Calculated properties

Li3Nb2VCo3Al3 in Imm2
functional: DFT-HSE06
max. Γ phonon freq. (computed cell): 551.1 1/cm
enthalpy of mixing ΔH_mix from the F-43m end members LiNbCoAl and LiVCoAl: 8.924 meV atom⁻¹

CdGa2O4 in P-42m
functional: r²SCAN+D4
lowest optical-branch frequency at the BZ center (negative for an imaginary mode): 85.97 1/cm
orientationally averaged electronic relative permittivity εr,∞: 3.567
directionally averaged long-wavelength refractive index: 1.889
linear birefringence (e-ray index minus o-ray index): -0.006

HfZrSnC in P-3m1
functional: DFT-HSE06
bulk modulus: 144 GPa

Zr2N2Te in P63/mmc, +2% equibiaxial strain in (0001)
functional: DFT-PBEsol
electronic density of states near the Fermi level (within about 0.2 eV): 0.109 states/eV per atom
elastic strain energy: 11.45 meV atom⁻¹
half-trace of the in-plane stress tensor (compression negative): 5.403 GPa

PbSiGe2 in C2/m, uniaxially strained by +3% along [010]
functional: DFT (LDA)
lowest optical-branch frequency at the BZ center (negative for an imaginary mode): 38.20 1/cm

BaPtAu4 in Cmmm, pressurized to 2 GPa
functional: LAK
electronic density of states near the Fermi level (within about 0.2 eV): 0.272 states/eV per atom

Cs2TaOBr3Cl2 in Fmm2
functional: DFT-PBEsol
formation enthalpy: -1.84 eV per atom

Na2CdGeSe4 in I-42m
functional: DFT-PBEsol
conduction-band effective mass: 0.37 m_e

Sr2TlTaO6 in Fm-3m
functional: MACE-MPA-0+D3(BJ) (machine-learned potential)
formation enthalpy: -2.59 eV per atom

BaCaSe2 in P63/mmc, on the lattice of BaCaS2
functional: DFT-r2SCAN
average nearest-neighbor distance ⟨dNN⟩: 2.965 angstrom
mean Se-site bond distance (CN = 6): 3.027 angstrom

3R-MoS2 in R3m, +3.6% shear strain between [1-100] and [0001]
functional: r²SCAN+D3(BJ)
theoretical Eg (direct): 1.798 eV

MoNiSn in P63/mmc
functional: PET-OMat-S (machine-learned potential)
C44: 53.96 GPa
VRH Poisson's ratio: 0.352
longitudinal wave velocity of the polycrystalline aggregate: 4.906 km/s
shear sound speed (polycrystalline): 2.343 km/s
elastic-constant Debye temperature TD: 313.7 K

α-BeSO4
functional: GW (G0W0@PBEsol)
theoretical energy band gap: 10.30 eV

Cu2GeTe3 in Imm2, -2% equibiaxial strain in (010)
functional: PET-MAD-S 1.6 (machine-learned potential)
volume: 26.2 Å³/atom

Ba2Zn2SiSn in P-6m2
functional: vdW-DF
volume: 31.6 Å³/atom

TlK2InCl4 in P2/m
functional: DFT (LDA)
arithmetic mean of the Voigt and Reuss shear moduli: 9.67 GPa
E_VRH: 25.81 GPa
VRH Poisson's ratio: 0.335
longitudinal wave velocity of the polycrystalline aggregate: 3.189 km/s
shear sound speed (polycrystalline): 1.588 km/s

HfZr3C2N2 in Pmmm
functional: DFT-HSE06
theoretical energy band gap: 0.00 eV

NiAuAg2 in R3m
functional: DFT-HSE06
volume: 16.3 Å³/atom

cubic perovskite KZnF3, pressurized to 5 GPa
functional: DFT (LDA)
volume: 11.9 Å³/atom
lab value: KZnF3 (Pm-3m) at ambient pressure: volume 13.29 Å³/atom (diffraction)

NaIr2 in Fd-3m
functional: PET-MAD-S 1.6 (machine-learned potential)
bulk modulus: 149 GPa

NbRhCu4 in F-43m
functional: DFT-r2SCAN
lowest optical-branch frequency at the BZ center (negative for an imaginary mode): 99.06 1/cm

AuAs in Cmcm
functional: BEEF-vdW
remark: without LO-TO splitting
highest phonon wavenumber at q = 0 (without LO–TO splitting): 158 1/cm

Zr2VZn in P4/mmm, on the lattice of Ti2VZn
functional: rSCAN
electronic density of states near the Fermi level (within about 0.2 eV): 1.007 states/eV per atom
average vF: 3.412 10⁵ m/s

VTi2Se6 in R-3
functional: DFT-PBEsol
net magnetization: 0.13 Bohr magnetons per atom